PW91 run on vacancy-ordered double perovskite Cs2SnCl6 finished: cell volume per atom = 34.1 Å³/atom; vs experimental value: volume 30.77 Å³/atom (diffraction)
r2SCAN meta-GGA run on TaNO (C2/m), (001) in-plane biaxial strain of -1.6% finished: cell volume per atom = 13.2 Å³/atom; vs experimental value: unstrained TaNO (C2/m): volume 13.51 Å³/atom (diffraction)
DFT (PBEsol) run on Si4GeC2Sn (Pm), (100) in-plane biaxial strain of +3% finished: cell volume per atom = 16.7 Å³/atom
DFT (PBE) run on Li8WO6 (R-3) finished: cell volume per atom = 8.7 Å³/atom
r2SCAN meta-GGA run on wurtzite BeTe finished: cell volume per atom = 22.7 Å³/atom
DFT-LDA run on Ga3AlN2AsP (Cm), (010) in-plane biaxial strain of -1.5% finished: cell volume per atom = 15.0 Å³/atom
r2SCAN meta-GGA run on eta′-Cu6Sn5, (001) in-plane biaxial strain of -1.5% finished: cell volume per atom = 17.4 Å³/atom; vs experimental value: unstrained Cu6Sn5 (C2/c): volume 17.78 Å³/atom (diffraction)
CHGNet 0.3.0+D3(BJ) (machine-learned potential) run on CuAu-I-type Ga2AsSb, [001] axis strained uniaxially by -0.5% finished: cell volume per atom = 25.2 Å³/atom